Calculated properties

crystal  space group  case  method  remark  result  experiment
Hf5ZrSe3  R3, #146  -  r2SCAN  -  c33 230.4 GPa; c44 89.49 GPa; νH 0.328; longitudinal sound speed in the polycrystalline material 4.131 km/s; S-wave velocity of the polycrystalline material 2.091 km/s; Debye temperature from elastic constants 252.4 K  -
C6H7FO3  P1  at 2 GPa  PET-OMat-S+D3(BJ) (machine-learned potential)  -  volume per atom 7.5 Å3/atom  C6H7FO3 (P1) at ambient pressure: volume 8.39 Å³/atom (150 K, diffraction)
Pt8Al  I4/mmm, #139  -3% uniaxial strain along [001]  OFR2  -  density of states N(E) averaged over approximately EF ± 0.2 eV 0.899 states/eV per atom; E(ε) − E(0) 5.612 meV atom⁻¹; uniaxial stress (tension positive) -3.812 GPa  -
ZrSiO4  R-3m, #166  -  r2SCAN  -  E_f -2.65 eV/atom  ZrSiO4 (phase not stated): formation enthalpy -2024 kJ/mol, or -3.4961 eV/atom (single crystal, 298.15 K, derived from oxide decomposition equilibrium)
ZrFeCoGa  F-43m, #216  -  r2SCAN  -  compression modulus 188 GPa  -
NbSn2SSe5  P3m1, #156  at 3 GPa  HSE06+D3(BJ)  -  density of states N(E) averaged over approximately EF ± 0.2 eV 0.189 states/eV per atom  -
TcAuF6  R-3, #148  -  r2SCAN  -  E_f -1.72 eV/atom  -
Fe2InSi  P4/mmm, #123  -  vdW-DF2  doubtful: it includes the strain energy of another functional's geometry  E_f 0.46 eV/atom  -